r²SCAN run on Sr4Sc4In3Ga (I4mm) (remark: without LO-TO splitting) finished: highest zone-center phonon = 232 cm-1
HSE run on HfPtO4 (I41md), on the lattice of GePtO4 (remark: without LO-TO splitting) finished: highest zone-center phonon = 1004 cm-1
GGA-PBEsol run on B3PAsSb (Cm), -0.8% uniaxial strain along [100] (remark: without LO-TO splitting) finished: highest zone-center phonon = 772 cm-1
r²SCAN run on V3SnN (Pm-3m) (remark: without LO-TO splitting) finished: highest zone-center phonon = 617 cm-1
PET-OMat-S (machine-learned potential) run on RuCoGa2 (P4/mmm) (remark: without LO-TO splitting) finished: highest zone-center phonon = 270 cm-1
MACE-MPA-0 (machine-learned potential) run on Zr3IrCu2Zn3 (P-62m) (remark: without LO-TO splitting) finished: highest zone-center phonon = 185 cm-1
PET-OMAD-S (machine-learned potential) run on In3Ga2N4As (R3m) (remark: without LO-TO splitting) finished: highest zone-center phonon = 647 cm-1
r²SCAN run on Ba2V3O9 (P2_1) (remark: without LO-TO splitting) finished: highest zone-center phonon = 948 cm-1
SevenNet-0+D3(BJ) (machine-learned potential) run on HgIn4As4S (R3m) (remark: without LO-TO splitting) finished: highest zone-center phonon = 302 cm-1
GGA-PBEsol run on tetragonal LiBO2 (remark: without LO-TO splitting) finished: highest zone-center phonon = 961 cm-1
AM05 run on TaAs (I4_1md), +1.5% uniaxial strain along [001] (remark: without LO-TO splitting) finished: highest zone-center phonon = 259 cm-1 [experimental value: TaAs (I41md): highest zone-centre phonon 261 cm⁻¹ (at room temperature, by polarised Raman scattering, on a single crystal)]
PET-OMat-S (machine-learned potential) run on Nb3Mo2Co (P4/mmm) (remark: without LO-TO splitting) finished: highest zone-center phonon = 248 cm-1